Calculated properties

In the lab, SiO2 (P42/mnm) shows an optical gap of 8.75 eV (single crystal, 290 K, optical absorption threshold). With r2SCAN, we obtain for high quartz (SiO₂) a calculated minimum direct band gap of 6.443 eV. As measured, GeO2 (P42/mnm) has a band gap of 4.68 eV (rutile). Calculations on rutile GeO₂ with r2SCAN yield a calculated minimum direct band gap of 2.207 eV. In experiments on unstrained Si3N4 (c (cubic), Fd-3m), the band gap is 4.8 eV. Calculations on willemite-II Si3N4 (I-43d) (-4.5% biaxial strain in the (110) plane, other dimensions held) with GFN1-xTB (tight binding) yield a calculated minimum direct band gap of 4.935 eV. Calculations on LuSiGeNbO₈ (I4̄m2) (constrained to the LaSiGeNbO₈ lattice) with PBE yield a calculated minimum direct band gap of 2.863 eV. With r2SCAN, we obtain for SrAl₂TiO₆ (P4/mmm) a calculated minimum direct band gap of 1.023 eV. Calculations on LaAgOS (P3m1) ((0001)-plane biaxial strain: +1.6%, cell clamped out of plane) with HSE06@PBE yield a calculated minimum direct band gap of 1.399 eV. With LDA (VWN), we obtain for rhombohedral ScF₃ (R3̄c) (constrained to the InF₃ lattice) a calculated minimum direct band gap of 6.080 eV. As measured, AgBr (phase not stated) has a smallest direct gap of 4.44 eV (4.2 K, exciton peak plus binding energy, optical absorption). With HSE06@PBE, we obtain for rock-salt AgBr a calculated minimum direct band gap of 3.602 eV. With PBE, we obtain for K2HfWF12 (Cmmm) a calculated minimum direct band gap of 1.823 eV. With HSE06@PBE, we obtain for ordered Hf₀.₅Zr₀.₅GeO₄ (I4̄) ((001) plane strained biaxially by -0.75%) a calculated minimum direct band gap of 6.024 eV. With HSE06@PBE, we obtain for ordered ZnS₀.₅Se₀.₅ (P3m1) ((112̄0) plane strained biaxially by +3%) a calculated minimum direct band gap of 2.060 eV. With HSE06, we obtain for SrPbZr₂O₆ (Pmm2) a calculated minimum direct band gap of 4.875 eV. Calculations on ordered SrHf₀.₅Zr₀.₅O₃ (P4/m) with r²SCANh yield a calculated minimum direct band gap of 5.047 eV. Calculations on RbLaSn2O6 (I-42m) with HSE06@PBE yield a calculated minimum direct band gap of 3.138 eV. In the lab, unstrained GaAs (cubic, F-43m) shows a band gap of 1.4 eV (298 K). Calculations on zinc-blende GaAs (-4.5% [111] uniaxial strain, lateral dimensions fixed) with GW (G0W0@PBE) yield a calculated minimum direct band gap of 0.604 eV. Calculations on MgGa₂GeN₄ (I4̄) ((110) plane strained biaxially by +3%) with PBE0@PBE yield a calculated minimum direct band gap of 3.293 eV. Calculations on SnGeSiSe₆ (P2) with HSE06@PBE yield a calculated minimum direct band gap of 1.052 eV. Calculations on LaAgSeTe (R3m) (under 1 GPa pressure) with HSE06@PBE (remark: doubtful: the cells may differ in a second way, such as a distortion that only some of them made, so their differences needn't come from the stated change) yield a calculated minimum direct band gap of 1.852 eV. With HSEsol, we obtain for Al₁₂As₉SbP₂ (Pm) a calculated minimum direct band gap of 1.898 eV. With GW (G0W0@PBE), we obtain for ordered In₀.₅Al₀.₅Sb (P4̄m2) a calculated minimum direct band gap of 1.105 eV. With HSE06@PBE, we obtain for Na2CO3 (C2/m) (+2% biaxial strain in the (010) plane, other dimensions held) a calculated minimum direct band gap of 5.873 eV. Calculations on SnSSe (P3̄m1) with GW (G0W0@PBEsol) yield a calculated minimum direct band gap of 1.660 eV. With rSCAN, we obtain for ZnAl₂O₄ spinel a calculated minimum direct band gap of 4.763 eV. Calculations on AlGe₂TaO₆ (Fm3̄m) (under 7.5 GPa pressure) with HSE06@PBE yield a calculated minimum direct band gap of 3.160 eV. With WC, we obtain for ScLuO₃ (P3m1) a calculated minimum direct band gap of 3.927 eV. Calculations on BaSnZr₂O₆ (I4̄2m) with HSE06@PBE yield a calculated minimum direct band gap of 3.703 eV. With LAK, we obtain for K₂AuYCl₆ (Fm3̄m) a calculated minimum direct band gap of 3.230 eV. Calculations on Hf₂ZrSiO₈ (I4̄m2) with AM05 yield a calculated minimum direct band gap of 4.246 eV. As measured, InAs (wurtzite, P63mc) has a band gap of 0.48 eV (nanostructure, 10 K, polarized photocurrent spectroscopy). Calculations on wurtzite InAs (P63mc) with HSE06 yield a calculated minimum direct band gap of 0.399 eV. Calculations on YSc₂N₃ (P3̄m1) (-1% [0001] uniaxial strain) with r2SCAN yield a calculated minimum direct band gap of 1.071 eV. Calculations on TlAlP₂ (R3m) with PBE+D4 yield a calculated minimum direct band gap of 0.477 eV. Calculations on InAl2Sb3 (P1) (+4.5% uniaxial strain along [001], other dimensions held) with PBE (remark: doubtful: it relaxed to a cell whose proportions differ from the given one's by over 8%) yield a calculated minimum direct band gap of 0.125 eV.